First-principles data

crystal  space group  case  method  remark  result  observed
AgCl  F-43m  -  LDA  -  bulk modulus B 49 GPa  AgCl (Fm-3m): bulk modulus 44 GPa (adiabatic)
cubic perovskite RbZnF$_{3}$  -  +1.5% biaxial strain in the (111) plane  r2SCAN+D3(BJ)  -  softest optical mode frequency at q = 0 (negative if unstable) 118.8 cm⁻¹; average electronic part of the relative permittivity 2.393; n$_{∞}$ (orientational average) 1.547; extraordinary minus ordinary refractive index -0.003  unstrained RbZnF3 (Pm-3m): refractive index 1.508 (powder, at 589 nm, grain immersion)
Co4N  Pm-3m  -  SevenNet-l3i5 (machine-learned potential)  -  arithmetic mean of the Voigt and Reuss shear moduli 46.46 GPa; E$_{VRH}$ 129.6 GPa; C$_{11}$ 268.6 GPa; C$_{12}$ 171.7 GPa; C$_{44}$ 45.20 GPa; Hill-averaged Poisson ratio 0.394  -
trigonal Y$_{2}$LuScO$_{6}$  P3m1  +0.75% biaxial strain in the (0001) plane  PBE  -  V/N 13.0 Å³ per atom  -
CdMg4SSe4  Imm2  -  PBEsol  -  orientationally averaged effective hole mass (harmonic average) 0.475 m_e  -
trigonal TaMoSSe$_{3}$  P3m1  -  PBE+D3(BJ)  -  density of states within about 0.2 eV of the Fermi energy 0.443 states/eV per atom  -
rhombohedral CdZnSeTe  R3m  -2.4% biaxial strain in the (10-10) plane  Stillinger-Weber (force field)  without LO-TO splitting  highest optical phonon frequency at Γ 305 cm⁻¹  -
wurtzite AlN  P63mc  -2% uniaxial strain along [0001]  PET-OMat-S (machine-learned potential)  without LO-TO splitting  highest optical phonon frequency at Γ 723 cm⁻¹  AlN (F-43m): highest zone-centre phonon 646 cm⁻¹ (film, infrared spectroscopic ellipsometry)